Calculated properties

crystal	symmetry	case	functional	remark	result	measured
CsRb2AgF4	No. 44	-	vdW-DF3-opt2	-	m_e* 0.63 m0	-
CaZn4SeTe4	No. 44	-	r²SCAN+D3(BJ)	without LO-TO splitting	highest optical phonon frequency at Γ 259 cm^-1	-
CuAu-ordered InGaP2	No. 115	uniaxially strained by +1% along [001], zero transverse strain	DD-r²SCANH	-	calculated smallest valence-to-conduction band gap at the same k-point 1.729 eV	unstrained InGaP2 (alloy, F-43m): band gap 1.9 eV (295 K)
TaNb	No. 11	-	r²SCAN	-	electron-phonon coupling constant λ 1.183; electron mean free path (EMFP) at room temperature 2.566 nm	TaNb (alloy, Im-3m): electron–phonon coupling constant 0.708 (by McMillan's formula)
YLuAl6	No. 187	-	r²SCAN	-	ρ 4.654 g cm⁻³; mean nearest-neighbour (NN) spacing 2.818 Å; a-axis lattice constant 6.206 Å; cell parameter along the c axis 4.554 Å; mean Lu-site bond distance (CN = 12) 3.065 Å	-
PbZn3Se2Te2	No. 6	-	HSE06	-	calculated band-gap energy 1.76 eV	-
Li4IrCu	No. 97	-	HSE06	-	mean density of states in a window of roughly ±0.2 eV centred on E_F 0.205 states/eV per atom	-
3C-SiC	F-43m	-0.5% biaxial strain in the (111) plane	GFN1-xTB (tight binding)	-	strain energy per atom 0.865 meV atom⁻¹; ⟨σ_∥⟩ (tension positive) -2.508 GPa	-